Computed values

- Ni2La2GeSi in No. 187: DFT-PBEsol (remark: without LO-TO splitting) ω_max(Γ) 315 1/cm
- AlAgSiS4 in No. 82, +0.5% biaxial strain in the (001) plane: DFT-r2SCAN static dielectric constant 7.4
- TaNbPt4Al6 in I4/mmm: rev-vdW-DF2 D(E) averaged from about 0.4 eV below to about 0.4 eV above EF 0.346 states/eV per atom
- baddeleyite-type TiO2 in P21/c, +3% biaxial strain in the (001) plane: DFT-PBEsol unit-cell parameter a 4.924 angstrom, unit-cell parameter b 5.007 angstrom, unit cell dimension c 4.963 angstrom, crystal density 4.435 g/cc, ⟨dNN⟩ 1.930 angstrom, minimum distance from O to its nearest neighbors 1.896 angstrom [measured: unstrained TiO2 (akaogiite, P21/c): density 4.72 g/cm³]
- HfAlSe in P4/nmm: DFT-HSE06 V/N 19.2 Å³ per atom
- Mo2RuNi in Pmm2: HISS D(E) averaged from about 0.2 eV below to about 0.2 eV above EF 0.658 states/eV per atom, Fermi velocity averaged over the Fermi surface 4.556 10⁵ m/s
- TlLuSSe in No. 187: DFT-PBEsol electron effective mass m* 0.36 mₑ
- Tl2SCl6 in No. 71, on the lattice of K2SCl6: PET-MAD-S 1.6 (machine-learned potential) lowest optical-branch frequency at the BZ center (negative for an imaginary mode) 40.76 1/cm
- SrGeSO6 in No. 149: DFT (LDA) electron effective mass m* 0.50 mₑ
- Mg3BN3 in No. 176: rSCAN formation energy per atom -1.08 eV per atom
- Cs2TeBr4I2 in No. 139: HISS (remark: without LO-TO splitting) ω_max(Γ) 183 1/cm
- wurtzite CdTe in P63mc, +1% biaxial strain in the (11-20) plane: DFT-HSE06 V/N 35.7 Å³ per atom [measured: unstrained CdTe (F-43m): volume 34.01 Å³/atom (diffraction)]
- KBC in No. 194: DFT (LDA) V/N 10.9 Å³ per atom
- MgTaRh2 in I4/mmm: rev-vdW-DF2 V/N 15.3 Å³ per atom
- ScAg2NaCl6 in No. 148, -2% uniaxial strain along [1-100]: DFT-HSE06 (remark: doubtful: the cell may not be fully relaxed) calculated minimum vertical band gap 4.760 eV, E_strained − E_unstrained 0.769 meV/atom
- Ga2AlNAs2 in No. 44: LAK (remark: doubtful: it includes the strain energy of another functional's geometry) formation energy per atom -0.39 eV per atom